1. Pb₂AgLi₃Te₄ (P3̄m1): r²SCAN+rVV10 net magnetic moment 0.0 μB/atom
2. TlCa2I5 (Cmcm): HSE06 net magnetic moment 0.0 μB/atom
3. Sn₄GeSe₅ (Pnma): r²SCAN+rVV10 net magnetic moment 0.0 μB/atom
4. Rh₃AgAs₂Se₆ (P1): r²SCAN+rVV10 net magnetic moment 0.0 μB/atom
5. Al₄Co₂Mn (R3̄m): r²SCAN net magnetic moment 0.0 μB/atom
6. Cu₃AsS₃ (R3c): r²SCAN+rVV10 net magnetic moment 0.0 μB/atom
7. ScSbSe₃ (Pnma): HSE06 net magnetic moment 0.0 μB/atom
8. Mn₃Sb (P6₃/mmc): r²SCAN net magnetic moment 0.0 μB/atom
9. Na₃BSe₃ (P2₁/c): HSE06 net magnetic moment 0.0 μB/atom
10. MnAuSn (F-43m): r²SCAN net magnetic moment 1.4 μB/atom; vs observed: saturation moment per atom 1.267 μB (saturation magnetisation)
11. MgMnB₂O₆ (R3̄): r²SCAN+U net magnetic moment 0.0 μB/atom
12. YbTe (P6₃/mmc): r²SCAN net magnetic moment 0.0 μB/atom
13. BiLiO₂ (Iba2): r²SCAN net magnetic moment 0.0 μB/atom
14. CrAlGe (Fdd2): r²SCAN net magnetic moment 0.0 μB/atom; vs observed: CrAlGe (TiSi2 type, orthorhombic, Fddd): saturation moment per atom 0.138 μB (5 K, Arrott plot)
15. CeFeCo3Cu (P-6m2): r²SCAN net magnetic moment 1.0 μB/atom
16. Mg5OS4 (P3m1): r²SCAN+rVV10 net magnetic moment 0.0 μB/atom
17. BiYCs₃Sb (Pmmm): r²SCAN (remark: the magnetic order is undecided) net magnetic moment 0.0 μB/atom
18. VNiBiPbO₆ (R3): r²SCAN+U net magnetic moment 0.0 μB/atom
19. MnSeO₃ (Pnma): r²SCAN+U net magnetic moment 0.0 μB/atom
20. RuMgN₂ (Pna2₁): HSE06 net magnetic moment 0.0 μB/atom
21. Au4Be3 (P4/mmm): r²SCAN net magnetic moment 0.0 μB/atom
22. Ti₃ScMnLiO₈ (R3m): r²SCAN net magnetic moment 0.0 μB/atom
23. Cd₄AsP₃ (P2₁): r²SCAN+rVV10 net magnetic moment 0.0 μB/atom
24. Be₆Si₅O₁₂ (I4̄3m): PBEsol net magnetic moment 0.0 μB/atom